Calculated properties

Formula; Symmetry; System; experiment; Method; Remark; Volume [A^3/atom]
LaInGe; C2/m, No. 12; -; -; r²SCAN; -; 25.8
4H-SiC; -; (10-10) in-plane biaxial strain of -1%; unstrained SiC (24-layer polytype, R3m): volume = 10.37 Å³/atom (diffraction); GFN1-xTB (tight binding); -; 11.1
W2NbMo5; C2/m, No. 12; -; -; OFR2; -; 15.8
O3-NaCoO2; R-3m, No. 166; -; -; SevenNet-0 (machine-learned potential); -; 9.6
SrHfV2O8; P-3m1, No. 164; -; -; PET-OMat-S (machine-learned potential); -; 16.2
Ca2Mn2Ge2C; C2/m; -; -; HSE12s; doubtful; 20.0
InGa3SbAs3; Pm; -; -; r²SCAN; -; 25.7
InAl2GaBAs5; Cm; +3% biaxial strain in the (001) plane; -; MACE-MPA-0 (machine-learned potential); -; 23.2
Pt3Au2; R-3m, No. 166; -; -; HSE06; -; 16.0
Ag2InGaSe2Te2; C2, No. 5; (001) in-plane biaxial strain of +2%; -; PBEsol; -; 29.1
Pd3In; Pm-3m; +1.5% biaxial strain in the (111) plane; -; r2SCAN+SOC; -; 16.2
Ag2Mg2In2TeSe5; P1, No. 1; -; -; HSE06; -; 28.7